Calculated properties

PET-OMAD-S (machine-learned potential) gives tetragonal niobium arsenide (I4₁md) a K0 of 155 GPa. Experiment gives it a bulk modulus of 180 GPa (tetragonal, high-pressure XRD).
DFT (PBEsol) gives trigonal SrMn₂Bi₂ (P-3m1) (remark: not the ground state) a K0 of 27 GPa.
DFT (PBEsol) gives orthorhombic ordered Hf₀.₅Zr₀.₂₅Ti₀.₂₅N (Pmmm) a K0 of 280 GPa.
MACE-MPA-0 (machine-learned potential) gives hexagonal W₂P₃ (P-6m2) a K0 of 225 GPa.
DFT (PBEsol) predicts that tetragonal potassium tungstate (I-42m) has a K0 of 19 GPa.
GFN1-xTB (tight binding) predicts that monoclinic Ge₅Si (P2₁) has a K0 of 59 GPa.
DFT (PBEsol) gives BaZn2Al (R-3m) a K0 of 44 GPa.
DFT (PBEsol) gives tetragonal YVS₄ (I4₁/amd) a K0 of 61 GPa.
hybrid DFT (HSE06) gives cubic ScZrGa₄ (F-43m) a K0 of 107 GPa.
PET-OMat-S+D3(BJ) (machine-learned potential) gives Cd3InAlS6 (R3m) a K0 of 57 GPa.
PET-OMAD-S (machine-learned potential) gives cubic ZrSeTe (F-43m) a K0 of 34 GPa.
hybrid DFT (HSE06) gives HfAlSe (P4/nmm) a K0 of 113 GPa.
PET-OMat-S (machine-learned potential) gives Rh3PtGa2 (P-3m1) a K0 of 193 GPa.
DFT (PBEsol) gives RbKPdBrCl3 (Pm) a K0 of 13 GPa.
SevenNet-l3i5 (machine-learned potential) gives CsBaCO3F (P-6m2) a K0 of 35 GPa.
HSE06+D3(BJ) gives trigonal ordered PtS₀.₆SeTe₀.₄ (P3m1) (remark: doubtful: it relaxed to a cell whose proportions differ from the given one's by over 8%) a K0 of 69 GPa.
PET-OMAD-S (machine-learned potential) predicts that monoclinic ordered W₀.₅Mo₀.₅Ge₀.₅Si₁.₅ (Cm) has a K0 of 201 GPa.
PET-OMat-S (machine-learned potential) gives monoclinic Ag₂CuAl (P2/m) a K0 of 104 GPa.
DFT (PBEsol) gives Ti2Rh2Co3Ni (Fmmm) a K0 of 242 GPa.
DFT (PBEsol) predicts that hexagonal NaIrTe₂ (P6₃/mmc) has a K0 of 47 GPa.
AFQMC gives zincblende boron phosphide a K0 of 170 GPa. Experiment gives it a bulk modulus of 172 GPa.
DFT (PBEsol) gives tetragonal YZrSb (P4/nmm) a K0 of 90 GPa.
hybrid DFT (HSE06) gives trigonal CaYCo₂Ge₂ (P-3m1) a K0 of 86 GPa.
Stillinger-Weber (force field) gives rhombohedral ordered HgS₀.₇₅Se₀.₁₂₅Te₀.₁₂₅ (R3m) a K0 of 62 GPa.
hybrid DFT (HSE06) gives tetragonal FeNiZn₂ (P4/mmm) a K0 of 115 GPa.
SevenNet-l3i5 (machine-learned potential) gives cubic LaInF₆ (Fm-3m) a K0 of 66 GPa.
DFT (PBEsol) gives hexagonal ordered ZrCuGa₀.₅Al₀.₅ (P-6m2) a K0 of 130 GPa.
DFT (r2SCAN) gives monoclinic CdZn₂SeTeS (Cm) a K0 of 57 GPa.
PET-OMAD-S (machine-learned potential) predicts that tetragonal CaZn₂In (P4/mmm) has a K0 of 46 GPa.
GFN1-xTB (tight binding) predicts that trigonal TiSi₃C₄ (P3m1) has a K0 of 189 GPa.
PET-OMat-S (machine-learned potential) gives monoclinic Ta₂VFeCo₂ (C2/m) a K0 of 203 GPa.
DFT (PBEsol) gives trigonal MgLaCu₂Ge₂ (P-3m1) a K0 of 92 GPa.